First-principles data

According to PBE, orthorhombic ORbSeY (space group Pmm2) has a calculated lowest direct bandgap of 0.807 eV.

According to PBE+D2, orthorhombic MgO2Zn (space group Pmc21) (+3% shear deformation between [001] and [100]) has a calculated lowest direct bandgap of 2.114 eV. In experiments on MgO2Zn (alloy, P63mc), the band gap is 4.5 eV (film).